Calculated properties

Within DFT-PBEsol, Ni3Co3Fe2 (P-4m2) (biaxial ε∥ = -1.6%, (001) plane) is found to have a lattice parameter a of 3.449 Å, a c-axis lattice parameter of 7.017 Å, a calculated density of 9.242 g/cm³, a mean distance to the closest neighbouring atom of 2.439 Å, a shortest Co nearest-neighbour distance of 2.439 Å and a distance from Co to its farthest first-shell neighbor of 2.467 Å.

Co7TmCa (R-3m) was studied in DFT-PBE, where its lattice parameter a equals 5.008 Å and its c-axis lattice parameter equals 35.47 Å.

In experiments on Ba3Zr2S7 (I4/mmm), a = 4.998, c = 25.502 Å (295 K, diffraction). Within DFT-PBEsol, Ba3Zr2S7 (I4/mmm) is found to have a lattice parameter a of 4.964 Å, a c-axis lattice parameter of 25.46 Å, a calculated density of 4.335 g/cm³ and a mean distance to the closest neighbouring atom of 2.675 Å.

Ga2AlP2Sb (Imm2) (-1.5% biaxial strain in the (001) plane) was studied in DFT-PBEsol, where its lattice parameter a equals 3.950 Å, its b lattice parameter equals 3.952 Å, its c-axis lattice parameter equals 17.26 Å, its calculated density equals 4.314 g/cm³, its mean distance to the closest neighbouring atom equals 2.411 Å and its shortest Ga nearest-neighbour distance equals 2.377 Å.

Within DFT-PBE, Fe2Ni (I4/mmm) is found to have a lattice parameter a of 2.498 Å, a c-axis lattice parameter of 11.10 Å, a calculated density of 8.173 g/cm³, a mean distance to the closest neighbouring atom of 2.498 Å, a shortest Ni nearest-neighbour distance of 2.498 Å and a distance from Ni to its farthest first-shell neighbor of 2.525 Å.

Within DFT-PBEsol, ordered Cd0.5Zn0.5Te (P3m1) (biaxial ε∥ = -0.8%, (0001) plane) is found to have a lattice parameter a of 4.374 Å, a c-axis lattice parameter of 14.69 Å, a calculated density of 5.908 g/cm³, a mean distance to the closest neighbouring atom of 2.680 Å, a shortest Zn nearest-neighbour distance of 2.624 Å and a distance from Zn to its farthest first-shell neighbor of 2.660 Å.

As measured, SrSi2 (α-ThSi2 type, I41/amd) has a density of 3.51 g/cm³ (high-pressure high-temperature synthesised form, X-ray diffraction). As measured, unstrained SrSi2 (I41/amd) has a = 4.438, c = 13.83 Å. Within DFT-r2SCAN, tetragonal strontium disilicide (+1.2% uniaxial strain parallel to [001]) is found to have a lattice parameter a of 4.434 Å, a c-axis lattice parameter of 13.98 Å, a calculated density of 3.474 g/cm³, a mean distance to the closest neighbouring atom of 2.625 Å, a shortest Si nearest-neighbour distance of 2.329 Å and a distance from Si to its farthest first-shell neighbor of 2.506 Å.

When Cu (Fm-3m) is measured, a = 3.62 Å (fcc, 300 K) and the density is 8.933 g/cm³ (fcc, 293 K, X-ray). fcc copper was studied in DFT-PBEsol, where its lattice parameter a equals 3.554 Å, its calculated density equals 9.403 g/cm³ and its mean distance to the closest neighbouring atom equals 2.513 Å.